Simulation summary

body-centered cubic trisilver phosphate / r²SCAN / E_coh 4.14 eV per atom
rock-salt hafnium(III) nitride / SCAN / aggregate shear modulus 162 GPa / polycrystalline elastic modulus E 412 GPa / Poisson's ratio (polycrystalline average) 0.268 / elastic tensor component C11 642 GPa / elastic tensor component C12 124 GPa / elastic tensor component C13 124 GPa [experiment: shear modulus 141 GPa (isotropic average), Young's modulus 464 GPa (NaCl type), Poisson's ratio 0.25 (cubic), C11 679 GPa (rock salt), C12 119 GPa (295 K, neutron scattering)]
monoclinic diarsenic tritelluride / MS2, Reuss's bound, as under hydrostatic pressure / B_0 19 GPa [experiment: bulk modulus 24 GPa (powder, high-pressure X-ray diffraction)]
uranium trisilicide (USi3) [Pm-3m] / HSE06+D3 / formation energy from the elements -0.49 eV per atom [experiment: formation enthalpy -0.343 eV/atom (298 K)]
auricupride (Cu3Au) / vdW-DF-cx / lattice parameter a 3.728 Å [experiment: a = 3.75 Å (L1_2)]
NaCl-type baria / rVV10 / average volume per atom 21.7 Å3/atom
double perovskite lanthanum magnesium titanate / optB86b-vdW / lattice parameter a 5.555 Å / cell length b 5.594 Å / lattice parameter c 9.615 Å / ∠(a, c) 125.20 deg [experiment: a = 5.564 Å (powder XRD, on the paper's own axes)]
β-lithium metagallate, geometry: r2SCAN / PBEsol with ACBN0's U's / calculated bandgap energy 6.24 eV [experiment: band gap 5.6 eV (orthorhombic)]
tetrahydroxydiborane (H4B2O4) [P2_1/c] / B3LYP (remark: it relaxed far from the starting structure) / average volume per atom 19.7 Å3/atom [experiment: volume 8.98 Å³/atom (273 K, diffraction)]
wurtzite CdS [P63mc] / HSEsol / B_0 65 GPa [experiment: bulk modulus 59 GPa]
α-alane (aluminum trihydride) / vdW-DF3-opt2 / lattice parameter a 4.406 Å / lattice parameter c 11.822 Å [experiment: a = 4.449, c = 11.804 Å (powder)]
Mo2N [I41/amd] / optB86b-vdW / B_0 312 GPa [experiment: Mo2N (phase not stated): bulk modulus 301 GPa]
alpha-quartz-type gallium(III) arsenate / rVV10 / average volume per atom 13.9 Å3/atom [experiment: volume 13.63 Å³/atom (293 K, diffraction)]
BaTi5O11 [P21/c] / r2SCANh / calculated bandgap energy 4.04 eV
BaV2O6·H2O [P2_12_12_1] / revPBE+D3, Reuss's bound, as under hydrostatic pressure / B_0 31 GPa
h-yttrium manganate [P6_3cm] / r2SCAN0 / lattice parameter a 6.104 Å / lattice parameter c 11.370 Å [experiment: a = 6.139, c = 11.426 Å (single crystal, powder X-ray diffraction of ground crystal)]
C15 LaPt2 [Fd-3m] / vdW-DF2 / formation energy from the elements -1.13 eV per atom
CdI2-type titanium(II) chloride / r²SCAN / E_coh 4.23 eV per atom
orthorhombic elemental iodine / r2SCAN+rVV10 / longitudinal sound speed c_l 2.27 km/s / shear wave velocity 1.34 km/s / Debye temp. 117 K [experiment: Debye temperature 106 K (calorimetric, heat capacity Debye fit)]
B1 rubidium hydride / BEEF-vdW / formation energy from the elements -0.21 eV per atom [experiment: formation enthalpy -52.3 kJ/mol (single crystal, 298 K)]
silver pyrovanadate (Ag4V2O7) [Pbca] / r2SCAN+D3 / calculated bandgap energy 1.58 eV
TbIG (TbIG) / optB88-vdW / aggregate shear modulus 69.0 GPa / polycrystalline elastic modulus E 181 GPa / Poisson's ratio (polycrystalline average) 0.308 / elastic tensor component C11 251 GPa / elastic tensor component C12 110 GPa / elastic tensor component C13 110 GPa
double perovskite tricalcium tungstate / PBE / formation energy from the elements -2.82 eV per atom [experiment: formation enthalpy -2933 kJ/mol (298 K)]
A15 trivanadium silicide / revPBE+D3 / lattice parameter a 4.597 Å [experiment: a = 4.72 Å (A15, with 1.3% Fe, Mn)]